Calculations on Sn5Se7 in P21/m, no. 11 with DFT-r2SCAN yield an elastic shear modulus of 8 GPa and an E of 20 GPa.
Calculations on MgZnSi2P4 in I-4, no. 82 with DFT-r2SCAN yield a K0 of 86 GPa.
With DFT-HSE06, we obtain for Ho3GaS6 in Cmc21, no. 36 (remark: 4f levels left out) a theoretical minimum vertical gap between the valence and conduction bands of 3.08 eV. In experiments on it, the band gap is 3.03 eV (powder, optical absorption edge).
With DFT-r2SCAN, we obtain for Fe4RhGe(103) surface in P4/mmm, no. 123 a work function of 4.57 eV.
With ensemble Monte Carlo (on r2SCAN's valleys corrected by HSE06, with an input set by hand), we obtain for chalcopyrite CuGaTe2 in I-42d, no. 122 (bands: hse06, direction: fastest, kelvin: 300, field: 20, length: 50, height: 0.45) (remark: with an input chosen by hand) a maximum of the electron velocity–field curve of 1.34 10⁷ cm/s, an E-field to attain 90% of max. electron velocity of 3.7 kV/cm, an electric field at peak electron drift velocity of 5.1 kV/cm, a (v_peak − vd(2E_peak))/v_peak for electrons of 29 %, an electron vd (20 kV/cm) of 0.652 10⁷ cm/s and a mean electron energy ⟨E⟩ (F = 20 kV/cm) of 0.453 eV.
With DFT-r2SCAN, we obtain for Sc8RuAg2 in C2/m, no. 12 (remark: the magnetic order is undecided) a highest magnetic moment on any atom of 0.24 μ_B, a Js of 0.00 T, a magnitude of the spin polarization at the Fermi level of 0.00 % and a magnetic energy difference ΔE = E_other − EFM (lowest-energy other order) of -2 meV per magnetic atom.
Calculations on HfMoTc2(110) surface in Fm-3m, no. 225 with DFT-r2SCAN yield a surface formation energy of 2.80 J m-2.
Calculations on CuHgMn2O6 in C2/m, no. 12 with r2SCAN+U yield an enthalpy of formation of -1.35 eV atom⁻¹.